Q: What does r2SCAN+rVV10 give for SmLiSe2 (I41/amd, #141)?
A: The G is 32 GPa and the elastic modulus (E) is 79 GPa.

Q: What does DFT (r2SCAN) give for ordered RhIn0.2Ga0.8 (P4/mmm, #123)?
A: The average energy of a set of vacancies is 0.50 eV.

Task: estimate the DFT (r2SCAN) result for Sc2TiRe3 (R-3m).
Answer: density 11.05 g/cm^3, formation energy with respect to competing phases 5 meV per atom, cohesive energy 6.24 eV per atom and electronic density of states at the Fermi level N(E_F) 1.00 per eV per atom

Task: estimate the r2SCAN+rVV10 result for Al3Pd2Ba (Cmcm, #63).
Answer: magnetization M 0.00 μB per atom

Q: What does hybrid DFT (HSE06) give for CdAg2GeS4 (Pc, #7)?
A: The computed lowest direct bandgap is 2.05 eV, the computed band gap including spin-orbit coupling is 2.03 eV, the density is 4.70 g/cm^3 and the formation energy with respect to competing phases is -16 meV per atom.
Measurements on CdAg2GeS4 (orthorhombic) find a density of 4.827 g/cm³ (calculated from X-ray cell). Measurements on CdAg2GeS4 (orthorhombic, Pna2_1, Pna21) find a band gap of 2.32 eV. Measurements on CdAg2GeS4 (Pna21) find a band gap of 2.32 eV (UV/vis/NIR diffuse reflectance).

Task: estimate the r2SCAN+rVV10 result for the (0001) surface of Mg2In2S5 (P-3m1).
Answer: specific surface energy 0.13 J m⁻²

Q: What does DFT (r2SCAN) give for Cu2Pd3Sr (P6/mmm, #191)?
A: The magnetization M is 0.00 μB per atom.

Q: What does DFT-PBEsol give for In8Bi8NdSr7Ba8O48 (P1, #1)?
A: The cell volume per atom is 14.7 Å3/atom.

Q: What does DFT (r2SCAN) give for a (101)-oriented Pt2MnTa surface (I4/mmm, #139)?
A: The workfunction is 4.32 eV.

Task: estimate the DFT (r2SCAN) result for a neutral Al vacancy in Ca2GaAlO5 (Ima2) (Al-rich).
Answer: E_form 10.20 eV

Q: What does RPBE give for BiSn3Pr2 (Cmmm, #65) (remark: −1.14 eV on another face)?
A: The O adsorption energy (RPBE) is -0.56 eV.

Q: What does DFT (r2SCAN) give for NbZrSi (Pnma, #62)?
A: The G is 93 GPa and the elastic modulus (E) is 233 GPa.

Q: What does r2SCAN+U give for V4La11O26 (P-1, #2)?
A: The B_0 is 94 GPa.

Q: What does DFT (r2SCAN) give for the (100) surface of Cu2MgSiSe2S2 (C2) (remark: may be polar)?
A: The specific surface energy is 1.04 J m⁻².

Task: estimate the DFT (r2SCAN) result for Ir4MnV3 (Cmmm, #65).
Answer: magnetization M 0.06 μB per atom

Q: What does DFT (r2SCAN) give for Li3Nd3Mo2O12 (Ia-3d)?
A: The cell volume per atom is 12.1 Å3/atom.

Q: What does DFT (r2SCAN) give for a (001)-oriented Pd5Ca6 surface (Immm, #71)?
A: The workfunction is 2.66 eV.

Task: estimate the DFT (r2SCAN) result for Ti2Sc2O7 (Fd-3m, #227).
Answer: density 4.20 g/cm^3 and cohesive energy 6.88 eV per atom

Task: estimate the DFT (r2SCAN) result for Ni5Gd (P6/mmm, #191).
Answer: cell volume per atom 13.3 Å3/atom
Experimentally, Ni5Gd (P6/mmm) has a volume of 13.79 Å³/atom (diffraction).

Task: estimate the DFT (r2SCAN) result for GdNa3I6 (C2, #5) (remark: the magnetic order is undecided).
Answer: maximum on-site magnetic moment 7.01 Bohr magnetons, saturation magnetic polarisation J_s 0.21 T and magnetic energy difference ΔE = E_other − E_FM (lowest-energy other order) 0.0 meV per magnetic atom

Task: estimate the r2SCAN, for its lowest face result for GaNb3C2 (P63/mmc, #194).
Answer: surface energy 2.02 J m⁻² and Φ 3.93 eV

Task: estimate the hybrid DFT (HSE06) result for ordered Mg0.5Zn0.5S (Pna21, #33).
Answer: computed E_g 3.96 eV

Task: estimate the a learned potential (on structures that it relaxed and DFT didn't) result for ordered In0.5GaAl0.5O3 (C2/c, #15) (ion: Cu, by: interstitial, directions: 1).
Answer: copper interstitial migration energy along the most favorable pathway (machine-learning potential) 1.762 eV

Q: What does hybrid DFT (HSE06) give for SnTaNbO6 (Cc)?
A: The computed E_g is 2.65 eV.

Q: What does r2SCAN+rVV10 give for interstitial Be in CdZnTe2 (I-42d) (remark: with the framework broken)?
A: The binding energy of an extra beryllium atom to the host lattice is -2.55 eV.

Task: estimate the DFT (r2SCAN) result for the (100) surface of SrPt2 (Fd-3m).
Answer: specific surface energy 1.19 J m⁻²

Task: estimate the DD-RSH-CAM with spin-orbit coupling result for Ga2TeSe2 (Cc).
Answer: computed bandgap difference (lowest direct − fundamental, DD-RSH-CAM) 0.00 eV

Task: estimate the DFT (r2SCAN) result for a (010)-oriented In15Pb8SbO40 surface (Cm, #8).
Answer: specific surface energy 0.74 J m⁻²

Q: What does DFT (r2SCAN) give for a (21-31)-oriented MoHfP surface (P-62m, #189)?
A: The specific surface energy is 2.53 J m⁻².

Task: estimate the r2SCAN+rVV10 result for InBa4SbO8 (Cmmm, #65).
Answer: cell volume per atom 16.4 Å3/atom

Q: What does DFT (r2SCAN) give for Ni_i in IrTiO4 (Cmmm, #65)?
A: The binding energy of an extra nickel atom to the host lattice is -0.82 eV, the effective volume of one added nickel atom is 8.9 Å3 and the net spin moment change of the simulation cell after inserting one nickel atom is 3.57 Bohr magnetons.

Task: estimate the r2SCAN+rVV10 result for the (001) surface of La2NiSb (Pnma).
Answer: workfunction 2.87 eV